Task: estimate the PBEsol result for HfTiMnRh in P4mm (remark: without LO-TO splitting).
Answer: top zone-centre optical mode 322 1/cm

Task: estimate the PBEsol result for Ga2AlP2As in I-4m2.
Answer: formation energy from the elements -0.42 eV/atom

Task: estimate the HISS result for Hf3TiSe5Te3 in P3m1 (P = 2 GPa).
Answer: average DOS within approximately ±0.4 eV of the Fermi level 0.160 states/eV per atom

Q: What does r2SCAN give for LiLaScCd in F-43m?
A: The calculated density is 4.837 g cm⁻³, the average nearest-neighbor distance ⟨dNN⟩ is 3.233 Å, the lattice parameter a is 7.467 Å and the mean bond length between the Li site and its 8 nearest neighbours is 3.233 Å.

Q: What does PET-OMat-S (machine-learned potential) give for Cu2AuSn2 in P3m1 (at 3 GPa)?
A: The lowest optical phonon frequency at Γ (imaginary shown as negative) is 45.54 1/cm.

Task: estimate the HSE06 result for ZnAl2Se4 in P-42m (uniaxial [110] strain of +1.5%, laterally clamped) (remark: doubtful: the differences between the cells may be largely numerical noise or rounding).
Answer: theoretical Eg (direct) 2.917 eV
In experiments on ZnAl2Se4 (I-4), the band gap is 3.52 eV (at 13 K, by optical spectroscopy, on a single crystal).

Q: What does PBEsol give for delafossite LaCuO2 (+3% strain applied along the [11-20] axis) (remark: without LO-TO splitting)?
A: The top zone-centre optical mode is 646 1/cm.
When unstrained LaCuO2 (3-layer polytype, R-3m) is measured, the highest zone-centre phonon is 652 cm⁻¹ (powder, Raman).

Task: estimate the r2SCAN result for cubic perovskite BaMoO3 in Pm-3m.
Answer: volume 13.2 A^3/atom

Q: What does r2SCAN give for wurtzite BeS in P63mc (+1% biaxial strain in the (0001) plane)?
A: The out-of-plane strain normal to (0001) is -0.323 %.

Q: What does PBEsol give for Zn4SeTe3 in P-4m2?
A: The volume is 26.5 A^3/atom.

Task: estimate the r2SCAN result for CaRh2O6 in P-31m (remark: doubtful).
Answer: formation energy from the elements -1.32 eV/atom

Q: What does HSE06 give for Zn2GeO4 in Cmmm (at the lattice parameters of Zn2SnO4)?
A: The lowest optical phonon frequency at Γ (imaginary shown as negative) is -121.0 1/cm.

Task: estimate the LDA result for Cs3LaLu2S6 in Cm.
Answer: formation energy from the elements -1.95 eV/atom

Q: What does PBEsol give for Cd2ZnS2Te in Imm2?
A: The formation energy from the elements is -0.55 eV/atom.

Task: estimate the PBEsol result for Cd4MgSeTe4 in I-4m2.
Answer: lowest optical phonon frequency at Γ (imaginary shown as negative) 28.63 1/cm

Task: estimate the PBEsol result for Hf2WRu in P4/mmm.
Answer: elastic constant C13 138.5 GPa, elastic constant C33 311.9 GPa, elastic constant C44 94.18 GPa, orientationally averaged unscreened plasma frequency 6.725 eV, intraband plasma energy for polarisation parallel to the basal plane 6.949 eV and unscreened plasma frequency along c 6.253 eV

Task: estimate the HSE06 result for Ga2Al2BP5 in R3m.
Answer: theoretical Eg 1.62 eV

Task: estimate the r²SCAN+rVV10 result for Li2TaBiO6 in R3 (+1.5% biaxial strain in the (0001) plane).
Answer: volume 11.1 A^3/atom

Task: estimate the r²SCAN+rVV10 result for Sn2PtSe6 in P-31m (+1.5% (0001) biaxial strain).
Answer: volume 25.5 A^3/atom

Q: What does mBEEF give for RbInBr6 in P1?
A: The theoretical Eg is 2.79 eV.

Q: What does MACE-MPA-0 (machine-learned potential) give for CaBi2SnO6 in R3 (-0.5% uniaxial strain along [11-20])?
A: The volume is 15.3 A^3/atom.

Task: estimate the PBEsol result for Zn3Al2S5Se in R3 (-0.5% (0001) biaxial strain) (remark: without LO-TO splitting).
Answer: top zone-centre optical mode 432 1/cm

Q: What does PET-OMat-S (machine-learned potential) give for TaV3Pd4 in I4mm?
A: The isotropic shear modulus μ (Hill approximation) is 33.41 GPa, the Young's modulus (Voigt–Reuss–Hill average) is 94.40 GPa, the Γ-point frequency of the computational cell's topmost phonon branch is 248.7 1/cm, the formation energy referenced to the P4/nmm phases of TaPd and VPd is 16.42 meV/atom, the Voigt-Reuss-Hill Poisson ratio ν_VRH is 0.413 and the longitudinal sound velocity vl (polycrystalline) is 4.631 km s⁻¹.

Task: estimate the LDA result for Li3TaS4 in P-43m.
Answer: formation energy from the elements -1.21 eV/atom